{"formula": "Ca2SbO3(OH)3", "sg": "Cm", "xc": "DFT-r2SCAN", "computed bandgap [eV]": 4.01}
{"formula": "NaGaO2", "sg": "I-42d", "xc": "evGW0", "computed bandgap [eV]": 5.98}
{"formula": "SrPbAlNbO6", "sg": "P42/mmc", "xc": "DFT-HSE06", "computed bandgap [eV]": 3.66}
{"formula": "KNaB10C2", "sg": "I4/m", "xc": "GW (G0W0 from r2SCAN)", "computed bandgap [eV]": 2.37}
{"formula": "CsTi2Cu2As4", "sg": "C222", "xc": "DFT-r2SCAN", "computed bandgap [eV]": 0.00}
{"formula": "CrP", "sg": "Pnma", "xc": "DFT-r2SCAN", "computed bandgap [eV]": 0.00}
{"formula": "TiCrP", "sg": "P-62m", "xc": "DFT-r2SCAN", "computed bandgap [eV]": 0.00}
{"formula": "Ru2P", "sg": "Pnma", "xc": "DFT-HSE06", "computed bandgap [eV]": 0.00}
{"formula": "Ba(H2O2)2(O2)", "sg": "C2/c", "xc": "DFT-HSE06", "computed bandgap [eV]": 5.16}
{"formula": "CuAuI2", "sg": "Pccm", "xc": "optB86b-vdW", "computed bandgap [eV]": 0.66}
{"formula": "K2Cd(SeO4)2·2H2O", "sg": "P-1", "xc": "DFT-HSE06", "computed bandgap [eV]": 5.27}
{"formula": "YZnON", "sg": "P3m1", "xc": "DD-r2SCANH with spin-orbit coupling", "computed bandgap [eV]": 3.94}
{"formula": "MgZn(SeO3)2", "sg": "P21/c", "xc": "DFT-HSE06", "computed bandgap [eV]": 5.25}
{"formula": "Cs4Br9Cl3", "sg": "R3m", "xc": "DD-r2SCANH with spin-orbit coupling", "computed bandgap [eV]": 4.23}
{"formula": "RbLi3Cl4", "sg": "Pmmm", "xc": "DFT-HSE06", "computed bandgap [eV]": 6.40}
{"formula": "CsGaCl4", "sg": "I41/a", "xc": "DFT-HSE06", "computed bandgap [eV]": 6.02}
{"formula": "Ca5As3H", "sg": "P63/mcm", "case": "ISPIN = 1", "xc": "DFT-HSE06", "computed bandgap [eV]": 1.10}
{"formula": "Na2BaZrS4", "sg": "I-42d", "xc": "DFT-HSE06", "computed bandgap [eV]": 3.64}
{"formula": "AgReO4", "sg": "P42/m", "xc": "DFT-r2SCAN", "computed bandgap [eV]": 2.50}
{"formula": "AlAsO4", "sg": "P3121", "xc": "DFT-HSE06", "computed bandgap [eV]": 6.28}
{"formula": "Pb2(CO3)Cl2", "sg": "P4/mbm", "xc": "r2SCAN+rVV10", "computed bandgap [eV]": 3.72}
{"formula": "Li2BaSrBi2", "sg": "P-6m2", "xc": "DFT-HSE06", "computed bandgap [eV]": 1.02}
{"formula": "ErOAt", "sg": "P4/nmm", "xc": "r2SCAN+rVV10", "remark": "4f levels left out", "computed bandgap [eV]": 3.04}
{"formula": "TlTeO2F", "sg": "Cm", "xc": "DD-r2SCANH with spin-orbit coupling", "computed bandgap [eV]": 3.78}
{"formula": "BaCaS2", "sg": "R-3m", "xc": "DFT-HSE06", "computed bandgap [eV]": 3.06}
{"formula": "La2MgO4", "sg": "Cmce", "xc": "DFT-HSE06", "computed bandgap [eV]": 4.56}
{"formula": "cubic spinel ZnIn2S4", "observed": "band gap 2.4 eV (spinel, 80 K, photoluminescence and resonant Raman)", "xc": "DFT-HSE06", "computed bandgap [eV]": 2.36}
{"formula": "antiperovskite Ca3SnO", "sg": "Pm-3m", "xc": "DFT-HSE06", "computed bandgap [eV]": 0.38}
{"formula": "TeO2", "sg": "P3121", "observed": "TeO2 (amorphous): optical gap 3.44 eV", "xc": "r2SCAN+rVV10", "computed bandgap [eV]": 2.91}
{"formula": "SnS", "sg": "Ama2", "observed": "SnS (orthorhombic (GeS-type, Pnma)): band gap 1.16 eV (single crystal, 20 K, x-polarised optical absorption)", "xc": "HSE06 with spin-orbit coupling", "computed bandgap [eV]": 0.64}
{"formula": "RuOsGe3", "sg": "Pbcn", "xc": "DFT-HSE06", "computed bandgap [eV]": 1.16}
{"formula": "Ba2CaF6", "sg": "P-62m", "xc": "DFT-r2SCAN", "computed bandgap [eV]": 6.80}